First-principles data

[r2SCAN+U] YMnAlO5 (#55): mean phonon frequency (Y) = 195 cm-1, mean phonon frequency (Mn) = 360 cm-1, mean phonon frequency (Al) = 434 cm-1, mean phonon frequency (O) = 486 cm-1
[r2SCAN+SOC] AgMg2GaS4 (#121), p-type transport: Seebeck coefficient at 300 K (doping 1e+18 per cm³) = 725 μV/K, Seebeck coefficient at 300 K (doping 1e+19 per cm³) = 527 μV/K, Seebeck coefficient at 300 K (doping 1e+20 per cm³) = 331 μV/K, Seebeck coefficient at 300 K (doping 1e+21 per cm³) = 151 μV/K
[DFT-r2SCAN] Mo2Ga2C (#194): phonon-limited resistivity at 300 K = 27.0 μΩ cm; vs measured: resistivity = 52.5 μΩ cm (polycrystal, 295 K)
[r2SCAN+SOC] diindium triselenide (In2Se3) (#44), p-type transport (remark: The undoped crystal's own electrons and holes change the coefficient by 10 μV/K or more up to 10¹⁸ per cm³ at 600 K and up to 10¹⁹ at 900 K, and the second set's often at heavier doping and lower temperature too. Those values, of which some even have their sign reversed, hang on the gap, and on giving electrons and holes the same relaxation time. r2SCAN usually makes a gap too narrow. HSE06 gives these bands a gap of 1.14 eV): Seebeck coefficient at 900 K (doping 1e+18 per cm³) = -25 μV/K, Seebeck coefficient at 900 K (doping 1e+19 per cm³) = 455 μV/K, Seebeck coefficient at 900 K (doping 1e+20 per cm³) = 286 μV/K, Seebeck coefficient at 900 K (doping 1e+21 per cm³) = 101 μV/K
[DFT-r2SCAN] sanmartinite (zinc tungsten oxide): specific heat at 300 K = 0.362 J/(g K)
[r2SCAN+rVV10] ZnSnSbAs (I212121): highest mode slope = 7.0 cm-1/GPa, highest mode Gruneisen parameter = 1.76, least Gruneisen parameter of modes from 50 cm-1 = -2.2, bulk modulus = 56 GPa
[DFT-r2SCAN] CaSn2O5 (#63), temperature: 600 K: cubic forces at classical thermal displacements percent of harmonic = 20, four phonon percent of heat carrying phonons scattering = 23, tunnelling percent of conductivity = 22
[DFT-r2SCAN] GaTaO4 (C2/m): mean phonon frequency (Ga) = 227 cm-1, mean phonon frequency (Ta) = 195 cm-1, mean phonon frequency (O) = 469 cm-1